Calculated properties

According to r2SCAN, Cd4BeS5 in I-4 (+1.5% biaxial strain in the (001) plane) has a volume per atom of 22.9 Å^3/atom.
At the HISS level, AmI2 in P21/c shows a net spin moment of 2.33 μ_B/atom.
At the PET-OMAD-S (machine-learned potential) level, Be4MgSSe4 in R3m (+3% biaxial strain in the (10-10) plane, other dimensions held) shows an elastic strain energy of 16.53 meV atom⁻¹ and an average in-plane stress (tensile positive) of 4.626 GPa.
At the SCAN level, MoNb2O8 in Cmm2 (+2% biaxial strain in the (001) plane) shows an orientationally averaged effective hole mass (harmonic average) of 2.343 m_0.
According to r2SCAN, Fe7Ni in I4/mmm has an electronic density of states near the Fermi level (within about 0.2 eV) of 0.407 states/eV per atom, a spin polarisation near the Fermi level of -38.00 %, a GH of 85.06 GPa, an E_Hill of 221.5 GPa, an elastic constant C11 of 317.5 GPa and an elastic constant C12 of 93.71 GPa.
At the HSE06 level, Cd2Hg2ZnSe5 in I-4m2 (+1% uniaxial strain along [001]) shows a cell length a of 4.262 Å, a cell length c of 30.85 Å, a calculated density of 6.438 g cm⁻³, an average nearest-neighbor distance ⟨dNN⟩ of 2.615 Å, a shortest Zn–X distance (X in the first shell) of 2.510 Å and a distance from Zn to its farthest first-shell neighbor of 2.510 Å.
At the HSE06+D3 level, C12H9NOS2 in P21/c (at 1 GPa) shows a volume per atom of 10.3 Å^3/atom. Experiment gives C12H9NOS2 (P21/c) at ambient pressure a volume of 11.04 Å³/atom (100 K, diffraction).
According to PBEsol, Cs2PoI6 in Fm-3m (+3% biaxial strain in the (110) plane) has a volume per atom of 46.6 Å^3/atom. In the lab, unstrained Cs2PoI6 (Fm-3m) shows a volume of 45.52 Å³/atom (diffraction).
According to r2SCAN, VTiHf2O8 in Pmm2 (-1.6% uniaxial strain along [010]) has a distance from V to its farthest first-shell neighbor of 1.979 Å and an average lateral strain of 0.517 %.
According to PBEsol, CuFeNiCo in Pmm2 (-1.5% biaxial strain in the (001) plane) has a net spin moment of 1.18 μ_B/atom.
According to HISS, β-ZrSi in Cmcm has a calculated bandgap of 0.00 eV. When ZrSi (phase not stated) is measured, the band gap is 0 eV (metallic, no gap).
According to MACE-MPA-0 (machine-learned potential), Ni3AuSn2 in P6/mmm (P6/mmm order with 33% unlike pairs) has a relative energy vs. the P6/mmm ordering with 67% heteroatomic pairs of -49.88 meV atom⁻¹.
At the r2SCAN level, AlBSb2 in R3m (+0.75% biaxial strain in the (10-10) plane) shows a volume per atom of 24.0 Å^3/atom.
According to PBEsol, NbMo4N4 in I4/m has an electronic density of states near the Fermi level (within about 0.2 eV) of 0.379 states/eV per atom.
According to LDA, NiCo2Fe in P2/m has a calculated bandgap of 0.00 eV.
At the BEEF-vdW level, Pt2Si in P-62m (+2.25% shear strain between [1-100] and [0001]) shows an electronic density of states near the Fermi level (within about 0.2 eV) of 0.220 states/eV per atom, an elastic strain energy of 2.052 meV atom⁻¹ and a shearing stress of 1.938 GPa.
At the r2SCAN level, WScMg2O6 in R3 shows a volume per atom of 10.9 Å^3/atom.
At the PBEsol level, PbZn5S6 in P3m1 shows a volume per atom of 21.1 Å^3/atom.
At the PBEsol level, Mn2KF7 in Cmmm shows a lowest ω_opt(Γ) (< 0 if imaginary) of -97.27 1/cm.
According to vdW-DF2, Ni4Pt3Co2Mn3 in P2/m has an electronic density of states near the Fermi level (within about 0.4 eV) of 1.203 states/eV per atom, a spin polarisation near the Fermi level of 2.25 % and a highest spin magnetic moment among all atomic sites of 3.260 μB.
According to r2SCAN, Hg2InAlCl4 in Cm (remark: without LO-TO splitting) has a highest phonon wavenumber at q = 0 (without LO–TO splitting) of 498 1/cm.
According to PBEsol, Y2SrTe4 in P2/m has an aggregate shear-wave velocity VS of 1.989 km s⁻¹ and a θD from elastic constants of 200.2 K.
According to MACE-MPA-0 (machine-learned potential), cubic Laves phase Al2La in Fd-3m has a volume per atom of 22.4 Å^3/atom.
According to HISS, Si2H4O2SSe in Pc has a calculated minimum vertical band gap of 5.056 eV and an orientationally averaged effective hole mass (harmonic average) of 2.714 m_0.